When a sheet of TaW2S3Se3 in Cm (1 layer) is calculated with LDA, the density of electronic states g(E) within roughly 0.2 eV on either side of the Fermi level is 0.348 states/eV per atom.

We ran AK13 on a neutral Rb vacancy (VRb) (10-fold site) in Rb<sub>5</sub>AuO<sub>2</sub>Po in No. 123 (36-atom supercell) and found that its total magnetic moment per cell is 1 μB and its highest spin moment of any atom is 0.104 μB.

We ran vdW-DF3-opt2 on the (110) surface of RhNiZn2 in Fm-3m (6.2 Å film) and found that its γ<sub>surf</sub> is 1.86 J m⁻².

We ran PBEsol on La<sub>2</sub>Rh<sub>3</sub>Ge in No. 194 and found that its E<sub>form</sub> is -0.79 eV/atom.

When the (001) surface of Lu2ZrO5 in Cmcm (16.1 Å film) is calculated with PBEsol, the valence band maximum below the vacuum level is 4.53 eV.

We ran HISS+SOC on Ba<sub>2</sub>Bi<sub>2</sub>S<sub>5</sub> (110) in No. 12 (9.7 Å thick film) and found that its theoretical minimum vertical band gap is 1.853 eV.

When an In dopant on a Ni site (InNi) in Sr<sub>3</sub>NiIrO<sub>6</sub> in No. 167 (1 out of 4) is calculated with r2SCAN+rVV10, the ΔE<sub>sub</sub> is -1.66 eV.

We ran HSE06 on Pt<sub>2</sub>CuAl in No. 123 and found that its density of electronic states g(E) within roughly 0.4 eV on either side of the Fermi level is 0.174 states/eV per atom.

When Ti<sub>2</sub>Mn<sub>3</sub>Te<sub>4</sub> in No. 8 is calculated with PBEsol (remark: doubtful), the magnetic moment is 0.86 Bohr magnetons per atom.

When Hf<sub>2</sub>S (11-20) in No. 194 (10.0 Å thick film) is calculated with PBEsol, the density of electronic states g(E) within roughly 0.2 eV on either side of the Fermi level is 0.599 states/eV per atom.

When MnCo2 in Cmcm is calculated with MEAM (force field), the B<sub>0</sub> is 183 GPa.

When V<sub>2</sub>Ru<sub>2</sub>Ga in No. 63 is calculated with r2SCAN+SOC, the density of electronic states g(E) within roughly 0.2 eV on either side of the Fermi level is 0.442 states/eV per atom.

When In<sub>4</sub>BiSb<sub>3</sub>O<sub>8</sub> in No. 166 is calculated with TM (remark: doubtful: it includes the strain energy of another functional's geometry), the mixing enthalpy with respect to R-3m InBiO<sub>2</sub> and R-3m InSbO<sub>2</sub> is -1.725 meV/atom.

When NaTaN<sub>2</sub> in No. 122 is calculated with HSE12s (remark: doubtful), the reciprocal of the direction-averaged inverse hole effective mass is 1.245 mₑ.

We ran HSE06 on the (100) surface of Cs2AsF5 in I4mm (9.9 Å film) and found that its valence band maximum below the vacuum level is 7.01 eV.

When a Ca dopant on a Sr site (CaSr) (site 1 of 2) in BaSr<sub>3</sub>Ti<sub>4</sub>O<sub>12</sub> in No. 123 (1 out of 6) is calculated with r2SCAN50+SOC, the theoretical largest gap near E<sub>F</sub> is 6.754 eV and the theoretical E<sub>LUMO</sub> − E<sub>HOMO</sub> is 6.754 eV. Measurements on Ba0.25Sr0.75TiO3 (alloy, Pm-3m) find a band gap of 3.4 eV (film, UV-vis spectrophotometry).

When Au<sub>2</sub>Ga<sub>2</sub>Sb (0001) in No. 194 (6.4 Å thick film) is calculated with r2SCAN, the WF is 4.34 eV.

When Cu<sub>2</sub>HfS<sub>3</sub> (100) in No. 11 (12.1 Å thick film) is calculated with HSE06, the mean distance to the closest neighbouring atom is 2.301 Å, the z<sub>max</sub> − z<sub>min</sub> of the slab's atomic positions is 9.981 Å and the separation of the closest pair of atoms is 2.226 Å.

We ran PBEsol on Co<sub>2</sub>Pd<sub>2</sub>Ni<sub>5</sub> (100) in No. 12 (10.2 Å thick film) and found that its density of electronic states g(E) within roughly 0.2 eV on either side of the Fermi level is 1.446 states/eV per atom, its spin polarization near E<sub>F</sub> is -77.79 % and its highest spin moment of any atom is 2.092 μB.

When a neutral B vacancy (VB) in Pd<sub>7</sub>B<sub>3</sub> in No. 186 (40-atom supercell) is calculated with HSE06, the density of electronic states g(E) within roughly 0.4 eV on either side of the Fermi level is 0.271 states/eV per atom.

When Cu<sub>3</sub>Zn (111) in No. 221 (6.3 Å thick film) is calculated with r2SCAN, the WF is 4.65 eV.

We ran PET-OMat-S (machine-learned potential) on a Mn dopant on a vanadium site (Mn<sub>V</sub>) in V<sub>3</sub>S<sub>4</sub> in No. 176 (1 out of 12) (remark: doubtful: it relaxed to a cell whose proportions differ from the given one's by over 8%) and found that its ΔE<sub>sub</sub> is 1.03 eV.

When Re substituting for Ga in TlSe-type InGaTe2 in I4/mcm (1 in 8) is calculated with BEEF-vdW, the theoretical E<sub>LUMO</sub> − E<sub>HOMO</sub> is 0.000 eV.

We ran r2SCAN on ordered CaSe<sub>0.25</sub>Te<sub>0.75</sub> in No. 65 and found that its lattice parameter along the a axis is 8.877 Å, its unit-cell parameter b is 12.54 Å and its lattice parameter c is 4.433 Å.

When a neutral N vacancy (VN) (next to 3 Ge and 1 Si) in ZrGe<sub>4</sub>SiN<sub>8</sub> in No. 160 (28-site supercell, all Δμ = 0 relative to the elemental phases) is calculated with BEEF-vdW, the ΔE<sub>f</sub> is 2.47 eV.

We ran rVV10 on Bi<sub>3</sub>Se<sub>4</sub> in No. 166 and found that its density of electronic states g(E) within roughly 0.4 eV on either side of the Fermi level is 0.420 states/eV per atom.

We ran HSE06 on a Hf dopant on a Zr site (HfZr) in ScZr<sub>3</sub>O in No. 166 (1 out of 21) and found that its density of electronic states g(E) within roughly 0.4 eV on either side of the Fermi level is 0.716 states/eV per atom.

When Mg<sub>2</sub>Zn<sub>3</sub>S<sub>4</sub>Se in No. 119 is calculated with PET-MAD-S 1.6 (machine-learned potential), the C<sub>44</sub> is 34.60 GPa, the ν<sub>H</sub> is 0.320, the v<sub>L</sub> (polycrystal) is 5.353 km s⁻¹, the aggregate shear-wave velocity V<sub>S</sub> is 2.757 km s⁻¹ and the θ<sub>D</sub> from elastic constants is 331.0 K.

We ran r2SCAN on a nanosheet of HfSe<sub>3</sub> in No. 11 (3L) and found that its conduction band minimum below the vacuum level is 4.91 eV.

We ran r2SCAN+rVV10 on SnTe in No. 69 and found that its average volume per atom is 32.6 Å3/atom. Experimentally, SnTe (Fm-3m) has a volume of 31.55 Å³/atom (diffraction).

When a S dopant on an As site (SAs) (site 1 of 2) in ordered AlAs<sub>0.75</sub>Sb<sub>0.25</sub> in No. 121 (1 out of 15) is calculated with HSE06, the ΔE<sub>sub</sub> is 0.69 eV.

We ran r2SCAN on Ti<sub>2</sub>As in No. 62 and found that its density of electronic states g(E) within roughly 0.4 eV on either side of the Fermi level is 0.778 states/eV per atom.